Simulation summary

- SnCdPb$_4$S$_6$ (P2/m): PET-OMat-S (machine-learned potential) average volume per atom 25.7 Å³/atom
- ZnCu$_2$GeTe$_4$ (Ama2): r2SCAN average volume per atom 27.2 Å³/atom
- In$_5$BN$_5$Sb (Cm): SevenNet-0 (machine-learned potential) (remark: doubtful: the cells may differ in a second way, such as a distortion that only some of them made, so their differences needn't come from the stated change) average volume per atom 16.9 Å³/atom
- SrAs$_2$O$_6$ (P$\bar{3}$1m), pressure: 7.5 GPa: MACE-MPA-0 (machine-learned potential) average volume per atom 12.2 Å³/atom
- Sb$_3$Se$_3$O (P6$_3$/m): PBEsol average volume per atom 25.6 Å³/atom
- boron triiodide (P6$_3$/m): rev-vdW-DF2 (remark: doubtful: two programs disagree under rev-vdW-DF2) average volume per atom 38.5 Å³/atom; vs expt.: volume 38.96 Å³/atom (diffraction)
- MoP (P-6m2), +2% biaxial strain in the (11-20) plane: MS1 average volume per atom 14.7 Å³/atom; vs expt.: unstrained MoP (P-6m2): volume 14.35 Å³/atom (diffraction)
- NiZr$_2$SbP (P6$_3$/mmc), +2.4% (0001) biaxial strain: MACE-MPA-0 (machine-learned potential) average volume per atom 18.8 Å³/atom
- NiCo$_3$Fe$_3$Mn (P4mm): PBEsol average volume per atom 11.1 Å³/atom
- ordered CsI$_{1.5}$Br$_{0.5}$ (C2/m): PBEsol average volume per atom 50.7 Å³/atom
- Bi$_2$SnIn$_9$ (P4/mmm), -0.5% (001) biaxial strain: PBEsol average volume per atom 26.7 Å³/atom
- CsVBr6 (F-43m): LDA+U average volume per atom 31.3 Å³/atom